rhombohedral BaZnO2 (R-3m, No. 166) | r2SCAN meta-GGA | volume 22 Å³/atom; vs experiment: BaZnO2 (P3121): volume = 17.00 Å³/atom (diffraction)